Simulation summary

WC run on TiNb2Mo5 in I4/mmm finished: cell volume per atom = 16 Å^3/atom
r2SCAN run on Ga5P2As2Sb in R3m, no. 160 finished: cell volume per atom = 23 Å^3/atom
mBEEF run on Ruddlesden-Popper Ba2SnO4, -1% uniaxial strain parallel to [001] finished: cell volume per atom = 17 Å^3/atom [observed: unstrained Ba2SnO4 (I4/mmm): volume 16.17 Å³/atom (diffraction)]
PBEsol run on SrCaHf2N4 in P4mm, -0.8% biaxial strain in the (001) plane finished: cell volume per atom = 16 Å^3/atom
PET-OMat-S (machine-learned potential) run on Zr2TiSi6 in C222, no. 21 finished: cell volume per atom = 16 Å^3/atom
PET-MAD-S 1.6 (machine-learned potential) run on Fr4BiAsP4 in Fmm2, no. 42 finished: cell volume per atom = 41 Å^3/atom
r2SCAN run on In7N3Sb4 in R3 finished: cell volume per atom = 25 Å^3/atom
PBEsol run on Sr2Pd2Au2SiGe3 in C2, no. 5 finished: cell volume per atom = 20 Å^3/atom
rev-vdW-DF2 run on ScVB4 in P6/mmm finished: cell volume per atom = 9 Å^3/atom
HSE06 run on Ta3Au in P4/mmm, no. 123 finished: cell volume per atom = 18 Å^3/atom [observed: Ta3Au (Pm-3n): volume 17.78 Å³/atom (diffraction)]
HISS run on Al2Si2S3O3 in P1, no. 1 finished: cell volume per atom = 14 Å^3/atom
PBEsol run on Mg2TaCu in I4/mmm, no. 139 finished: cell volume per atom = 17 Å^3/atom
TM run on HfCoNiSi3 in R3m, no. 160 finished: cell volume per atom = 14 Å^3/atom
OFR2 run on Au in Fm-3m, no. 225, -1.5% uniaxial strain parallel to [001] (remark: doubtful: the k-mesh, or the interpolation on it, may be too coarse) finished: cell volume per atom = 17 Å^3/atom [observed: unstrained Au (Fm-3m): volume 16.88 Å³/atom (293 K, diffraction)]
PBEsol run on TiRu3B in Pm-3m, no. 221 finished: cell volume per atom = 13 Å^3/atom
PET-OMAD-S (machine-learned potential) run on InAl4P5 in R3m, no. 160, under an applied pressure of 3 GPa finished: cell volume per atom = 21 Å^3/atom